Within HSE06, B3Cd4GdO10 [Cm, monoclinic] is found to have a volume of 12 Å³ per atom. Measurements on B3Cd4GdO10 (Cm) find a volume of 12.04 Å³/atom (293 K, diffraction).
Within HSE06, Au2Sc [I4/mmm, tetragonal] is found to have a volume of 18 Å³ per atom.
Within r2SCAN0, antifluorite Na2Se [Fm-3m] is found to have a volume of 26 Å³ per atom. Experimentally, it has a volume of 26.31 Å³/atom (diffraction).
BaEr2CuO5 [Pnma] was studied in HSEsol, where its volume equals 13 Å³ per atom. Experiment gives it a volume of 13.40 Å³/atom (diffraction).
Within r2SCAN0, zinc-blende HgTe is found to have a volume of 35 Å³ per atom. Experiment gives it a volume of 33.85 Å³/atom (diffraction).
AgBiP2S6 [P-1, triclinic] was studied in HSE06 (remark: it relaxed far from the starting structure), where its volume equals 24 Å³ per atom. Measurements on it find a volume of 21.67 Å³/atom (293 K, diffraction).
Within GGA-PBE, CaN2Si [Pbca, orthorhombic] is found to have a volume of 12 Å³ per atom. In experiments on CaN2Si (Pbca), the volume is 12.11 Å³/atom (150 K, diffraction).
Within rev-vdW-DF2, Heusler Ni2NbGa [Fm-3m] is found to have a volume of 13 Å³ per atom.
Within MACE-MPA-0 (a learned potential that was trained on PBE), at its own relaxed structure and not DFT's, O5Sb2 [C2/c, monoclinic] is found to have a volume of 12 Å³ per atom. Measurements on it find a volume of 11.37 Å³/atom (diffraction).
Within LDA, AlB2-type B2Nb is found to have a volume of 9 Å³ per atom.
BaMnO3 [P63mc, hexagonal] was studied in r2SCANh, where its volume equals 14 Å³ per atom. When BaMnO3 (P63/mmc) is measured, the volume is 13.03 Å³/atom (diffraction).
brucite H2MgO2 [P-3m1, trigonal] was studied in rev-vdW-DF2, where its volume equals 8 Å³ per atom. Measurements on it find a volume of 8.15 Å³/atom (diffraction).
Within rev-vdW-DF2, Cl4Se [C2/c, monoclinic] is found to have a volume of 27 Å³ per atom. As measured, it has a volume of 27.18 Å³/atom (diffraction).
Within GGA-PBE, CCr2Ge MAX phase [P63/mmc, hexagonal] is found to have a volume of 11 Å³ per atom.
α-Cl6W was studied in r2SCAN0, where its volume equals 28 Å³ per atom. When it is measured, the volume is 25.50 Å³/atom (diffraction).
Within vdW-DF3-opt2, B11 AgZr is found to have a volume of 20 Å³ per atom. Measurements on it find a volume of 19.85 Å³/atom (diffraction).
Within AM05, BaCuFTe [P4/nmm, tetragonal] is found to have a volume of 22 Å³ per atom.
Within GGA-PBEsol, CsLaO12P4 [P21, monoclinic] is found to have a volume of 16 Å³ per atom. In the lab, it shows a volume of 16.23 Å³/atom (293 K, diffraction).
Within LAK, WCl4 [C2/m] is found to have a volume of 24 Å³ per atom.
Within HSE06+D3, Ni3S2 [R32] (remark: D3 may have made this false) is found to have a volume of 13 Å³ per atom. Experiment gives it a volume of 13.60 Å³/atom (diffraction).
Within revTPSS, gillespite (BaFeO10Si4) is found to have a volume of 15 Å³ per atom. When BaFeO10Si4 (P4/ncc) is measured, the volume is 14.19 Å³/atom (diffraction).
CsHO [Cmc21, orthorhombic] was studied in MACE-MPA-0 (a learned potential that was trained on PBE), at its own relaxed structure and not DFT's, where its volume equals 20 Å³ per atom.
B2 RuAl [Pm-3m] was studied in optB86b-vdW, where its volume equals 13 Å³ per atom. Experimentally, it has a volume of 13.39 Å³/atom (diffraction).
Within PET-OMATPES (a learned potential that was trained on r2SCAN), at its own relaxed structure and not DFT's, A15 Nb3Pb [Pm-3n, cubic] is found to have a volume of 19 Å³ per atom. Measurements on Nb3Pb (Pm-3n) find a volume of 18.96 Å³/atom (diffraction).
NaVSi2O6 [C2/c] was studied in r²SCAN, where its volume equals 11 Å³ per atom. As measured, NaVSi2O6 (C2/c) has a volume of 10.67 Å³/atom (296 K, diffraction).
tetragonal WSi2 [I4/mmm] was studied in BLYP, where its volume equals 14 Å³ per atom. As measured, it has a volume of 13.48 Å³/atom (diffraction).
α-Sr3(PO4)2 [R-3m] was studied in r2SCAN+rVV10, where its volume equals 13 Å³ per atom. When it is measured, the volume is 12.76 Å³/atom (300 K, diffraction).
L12 Pt3Tm was studied in B3LYP, where its volume equals 18 Å³ per atom. Experimentally, it has a volume of 16.48 Å³/atom (diffraction).
Within r2SCANh, AsCs3 [P63cm, hexagonal] is found to have a volume of 48 Å³ per atom. In the lab, AsCs3 (P63cm) shows a volume of 46.77 Å³/atom (293 K, diffraction).
GaTi2 [P63/mmc, hexagonal] was studied in GGA-PBEsol, where its volume equals 16 Å³ per atom. Experiment gives it a volume of 16.15 Å³/atom (diffraction).
CsCl-type ITl was studied in BEEF-vdW, where its volume equals 41 Å³ per atom. Experimentally, ITl (Pm-3m) has a volume of 36.99 Å³/atom (diffraction).
Cl2Cr [Pnnm, orthorhombic] was studied in revPBE+D3 (remark: D3 may have made this false), where its volume equals 21 Å³ per atom. As measured, it has a volume of 22.88 Å³/atom (diffraction).